First-principles data

Q: What does DFT (PBEsol) give for CuZnO<sub>2</sub> [No. 12]?
A: The volume per atom is 9.5 Å³ per atom.

Task: estimate the SevenNet-l3i5 (machine-learned potential) result for Al<sub>3</sub>As<sub>2</sub>Sb [No. 44].
Answer: volume per atom 26.1 Å³ per atom

Task: estimate the PET-MAD-S 1.6 (machine-learned potential) result for TiMoS5 [Pmn21] (at 4 GPa).
Answer: volume per atom 20.6 Å³ per atom

Task: estimate the DFT (PBEsol) result for NbMoO<sub>5</sub> [No. 38].
Answer: volume per atom 13.4 Å³ per atom

As measured, unstrained YH3 (P-3c1) has a volume of 9.57 Å³/atom (diffraction).
Q: What does AM05 give for cubic YH<sub>3</sub> (-1.2% (001) biaxial strain)?
A: The volume per atom is 8.3 Å³ per atom.

Task: estimate the PET-OMat-S (machine-learned potential) result for SnGeC<sub>3</sub> [No. 8].
Answer: volume per atom 12.4 Å³ per atom

Task: estimate the DFT (PBEsol) result for Y<sub>2</sub>ScInN<sub>4</sub> [No. 8].
Answer: volume per atom 13.1 Å³ per atom

Task: estimate the DFT-LDA result for Sc<sub>3</sub>AlN<sub>4</sub> [No. 123].
Answer: volume per atom 10.3 Å³ per atom

Q: What does DFT (PBE) give for NaVO<sub>2</sub> [No. 12]?
A: The volume per atom is 10.4 Å³ per atom.

Task: estimate the PBE+D3(BJ) result for Al2AsBr [Cm].
Answer: volume per atom 27.1 Å³ per atom

Task: estimate the r2SCAN meta-GGA result for Ni<sub>2</sub>InBi [No. 25] (at 4 gigapascals).
Answer: volume per atom 17.1 Å³ per atom

Q: What does optB88-vdW give for Li<sub>2</sub>PbNAs [No. 123] (-0.5% (001) biaxial strain)?
A: The volume per atom is 16.9 Å³ per atom.

Task: estimate the DFT (PBEsol) result for CdHg<sub>3</sub>Te<sub>4</sub> [No. 8].
Answer: volume per atom 34.7 Å³ per atom

Task: estimate the PET-OMat-S (machine-learned potential) result for Ti<sub>3</sub>W<sub>3</sub>Al<sub>2</sub>C<sub>4</sub> [No. 164].
Answer: volume per atom 12.5 Å³ per atom

As measured, VO2 (P42/mnm) has a volume of 9.77 Å³/atom (diffraction).
Q: What does DFT (PBE) give for rutile VO<sub>2</sub>?
A: The volume per atom is 10.0 Å³ per atom.

Task: estimate the DFT (PBE) result for HfMo<sub>5</sub>CN<sub>5</sub> [No. 156] (-2.25% (0001) biaxial strain).
Answer: volume per atom 10.1 Å³ per atom